First-principles data

GaBPSb in P3m1, No. 156 was studied in GGA-PBEsol, where its effective mass of electrons equals 0.32 m_0.
Within DFT-LDA, Al2CuIr in P4/mmm, No. 123 is found to have a V/N of 13 A^3/atom.
Measurements on unstrained BP (F-43m) find a band gap of 2.2 eV (powder, optical spectroscopy). zinc-blende BP in F-43m (+2.25% shear strain between [110] and [001]) was studied in PBE+D4, where its calculated band gap equals 1.1 eV.
Within GGA-PBE, AlIn2N3 in P-3m1, No. 164 is found to have a V/N of 11 A^3/atom.
MoRu3 in P-6m2 was studied in GGA-PBEsol, where its phonon contribution to the basal-plane electrical resistivity at 300 K equals 14.62 uOhm cm, its phonon-limited resistivity along the c axis at 300 K equals 19.54 uOhm cm, its λ_e-ph equals 0.732 and its electronic mean free path ℓ at 300 K equals 4.406 nm.
Experimentally, SiC (F-43m) has a smallest direct gap of 6.0 eV (cubic, 300 K). 3C-SiC in F-43m, No. 216 was studied in GGA-PBEsol, where its calculated minimum direct band gap equals 4.459 eV.
Within PET-OMAD-S (machine-learned potential), CdAg in Pm-3m, No. 221 (at 3 gigapascals) (remark: without LO-TO splitting) is found to have a highest Γ-point phonon frequency of 149 cm⁻¹.
Within GGA-PBEsol, CdK4P2 in R-3m, No. 166 is found to have a formation energy from the elements of -0.3 eV/atom.
NbVCS in R3m, No. 160 was studied in r²SCAN (remark: without LO-TO splitting), where its highest Γ-point phonon frequency equals 652 cm⁻¹.
Experimentally, unstrained AlP (zincblende, F-43m) has an electron mobility of 80 cm²/(V s) (300 K, intrinsic). Within PBEsol on HSE06 bands+SOC, zinc-blende AlP in F-43m (+1.2% biaxial strain in the (001) plane) is found to have a mean mobility of electrons over crystal directions at 300 K of 613.7 cm2/V·s, a mean electron mobility in the plane of strain at 300 K of 772.4 cm2/V·s, an electron mobility μ_⊥ (perpendicular to the strained plane, T = 300 K) of 296.2 cm2/V·s, a p-type carrier mobility at 300 K (orientational average) of 172.3 cm2/V·s, a mean in-plane hole mobility at 300 K (plane of strain) of 157.9 cm2/V·s and a μ_h,⊥ (⊥ to strained plane, T = 300 K) of 201.2 cm2/V·s.
When C (cubic, Fd-3m) at ambient pressure is measured, the transverse speed of sound is 12.31 km/s (298 K, quasi-isotropic). When C (diamond, Fd-3m) at ambient pressure is measured, the Poisson's ratio is 0.07 (CVD), the longitudinal speed of sound is 18 km/s (293 K) and the Debye temperature is 1860 K. Within GGA-PBEsol, C in Fd-3m, No. 227 (at 4 gigapascals) is found to have a Poisson's ratio from the Hill-averaged bulk and shear moduli of 0.085, a polycrystalline P-wave velocity of 18.14 km s⁻¹, a speed of sound (shear waves, polycrystal) of 12.22 km s⁻¹ and a θ_D from elastic constants of 2240 K.
geikielite (TiMgO3) (at 5 gigapascals) was studied in GGA-PBEsol, where its relative change in volume ΔV/V_0 equals -2.697 %.
Within PBE+D3(BJ), rock-salt BaTe in Fm-3m, No. 225 (uniaxial strain ε = +0.75% along [001]) is found to have a calculated band gap of 1.5 eV.
hexagonal SnPt (at 4 gigapascals) was studied in GGA-PBEsol, where its relative change in volume ΔV/V_0 equals -2.515 %.
Within PBE0@PBE, Mg2SrAs2 in P-3m1, No. 164 is found to have a calculated band gap of 2.6 eV.
Al3Ti in P4/mmm, No. 123 (using the CoAl3 cell parameters) was studied in WC, where its electronic density of states near the Fermi level (within about 0.2 eV) equals 0.720 states/eV per atom.
Experiment gives CdS (F-43m) a band gap of 2.4 eV (zincblende, 300 K, direct). Within PBE0, zinc-blende CdS in F-43m is found to have a calculated band gap of 2.9 eV.
In experiments on ScAs (Fm-3m), the resistivity is 219 μΩ cm (powder, 300 K, four-lead). rock-salt ScAs in Fm-3m, No. 225 was studied in GGA-PBEsol, where its bulk resistivity at room temperature equals 14 uOhm cm.
ZnCaSrN2 in Cmcm, No. 63 was studied in GGA-PBEsol, where its formation energy from the elements equals -0.7 eV/atom.
NbHfN2 in P-6m2, No. 187 was studied in GGA-PBEsol, where its mass per unit volume equals 11.17 g cm⁻³, its average nearest-neighbour interatomic distance equals 2.232 Å, its unit-cell parameter a equals 2.994 Å, its c-axis lattice parameter equals 5.736 Å and its mean distance between the niobium site and the 6 closest atoms equals 2.218 Å.
When CaMg2As2 (P-3m1) is measured, the volume is 23.26 Å³/atom (diffraction). CaMg2As2 in P-3m1 was studied in GGA-PBEsol, where its V/N equals 23 A^3/atom.
Within GFN1-xTB (tight binding), B2NAs in P-4m2, No. 115 is found to have a calculated minimum direct band gap of 2.299 eV.
NbTiVN3 in I4mm, No. 107 was studied in PW91 (remark: doubtful: it includes the strain energy of another functional's geometry), where its formation energy from the elements equals -1.2 eV/atom.
Within GGA-PBE, cubic LuH2 (at 2 gigapascals) is found to have an electronic density of states near the Fermi level (within about 0.2 eV) of 0.191 states/eV per atom and a Fermi velocity averaged over the Fermi surface of 7.271 10⁵ m/s.